Q: What does PBEsol give for Pd4RhSc5 (P4/mmm) ((100) biaxial strain, ε = -2%)?
A: The electronic DOS in a window of about ±0.2 eV centered on the Fermi energy is 0.636 states/eV per atom and the mean in-plane stress σ_∥ (positive = tensile) is -2.996 GPa.

Task: estimate the r2SCAN result for AlGa4As5 (I-4) ((001) biaxial strain, ε = +0.5%).
Answer: lattice parameter a 9.009 angstrom, lattice parameter c 5.644 angstrom, density ρ 4.933 g/cm3, mean NN distance 2.458 angstrom, min. Al–1NN distance 2.458 angstrom and largest Al–ligand distance in the first coordination shell 2.458 angstrom

Experimentally, VN (Fm-3m) at ambient pressure has a volume of 8.77 Å³/atom (diffraction).
Q: What does PBEsol give for delta-vanadium(III) nitride (P = 8 GPa)?
A: The mean atomic volume is 8.3 Å3/atom.

Q: What does LDA (VWN) give for Sn (P6/mmm)?
A: The electronic DOS in a window of about ±0.2 eV centered on the Fermi energy is 0.493 states/eV per atom and the average band velocity magnitude at E_F is 14.21 10⁵ m/s.

Q: What does PBEsol give for VAg2PO6 (C2/m)?
A: The ΔE_f is -1.69 eV atom⁻¹.

Task: estimate the PBEsol result for Fe3Ni (R-3m).
Answer: average band velocity magnitude at E_F 2.974 10⁵ m/s, spin polarisation in the vicinity of the Fermi level -42.11 %, Voigt–Reuss–Hill shear modulus 79.84 GPa, E_Hill 210.0 GPa, c11 345.7 GPa and c12 160.5 GPa

Q: What does HSE06 give for Cd2Ag3CuGe2S4Se4 (C2)?
A: The ΔE_f is -0.43 eV atom⁻¹.

Q: What does PET-OMat-S (machine-learned potential) give for FeTiAs (P-62m)?
A: The Voigt–Reuss–Hill shear modulus is 59.04 GPa, the E_Hill is 153.8 GPa, the c11 is 186.8 GPa, the c12 is 55.42 GPa, the c13 is 137.2 GPa and the c33 is 238.5 GPa.

Q: What does PET-MAD-S 1.6+D3(BJ) (machine-learned potential) give for Cd5SeTe4 (I-4) (+6.75% shear strain between [110] and [001])?
A: The E_strain is 9.159 meV/atom and the shear component of the stress tensor is 1.318 GPa.

Task: estimate the PBEsol result for GaZnNiRh (F-43m) ((110) biaxial strain, ε = +2.4%).
Answer: electronic DOS in a window of about ±0.2 eV centered on the Fermi energy 0.481 states/eV per atom, average band velocity magnitude at E_F 4.701 10⁵ m/s, E_strain 10.76 meV/atom and mean in-plane stress σ_∥ (positive = tensile) 5.626 GPa

Measurements on Bi2SeO5 (Aem2) find a volume of 15.91 Å³/atom (293 K, diffraction).
Q: What does r2SCAN+D3(BJ) give for α-Bi2SeO5?
A: The mean atomic volume is 15.8 Å3/atom.

Q: What does r2SCAN give for GaMo2C MAX phase (P63/mmc) (uniaxially strained by +0.75% along [11-20])?
A: The electronic DOS in a window of about ±0.2 eV centered on the Fermi energy is 0.539 states/eV per atom, the E_strain is 0.338 meV/atom and the uniaxial stress (tension positive) is 1.396 GPa.